DFT results

PET-OMat-S (machine-learned potential) predicts that HfBC in P6$_3$/mmc has a compression modulus of 230 GPa.

AK13 predicts that BeZnSn$_2$As$_4$ in I$\bar{4}$ has a harmonic average of the effective mass of holes over crystal directions of 0.183 m0.

PET-MAD-S 1.6 (machine-learned potential) predicts that Hg$_4$CdS$_5$ in R3m (remark: without LO-TO splitting) has a highest Γ-point phonon frequency of 281 cm⁻¹.

HSE06 predicts that hexagonal FeGe in P6/mmm (-2.4% uniaxial strain along [1-100]) has a magnetic moment of 1.34 Bohr magnetons per atom. Measurements on unstrained FeGe (cubic B20, P213) find a saturation moment per atom of 0.5 μB.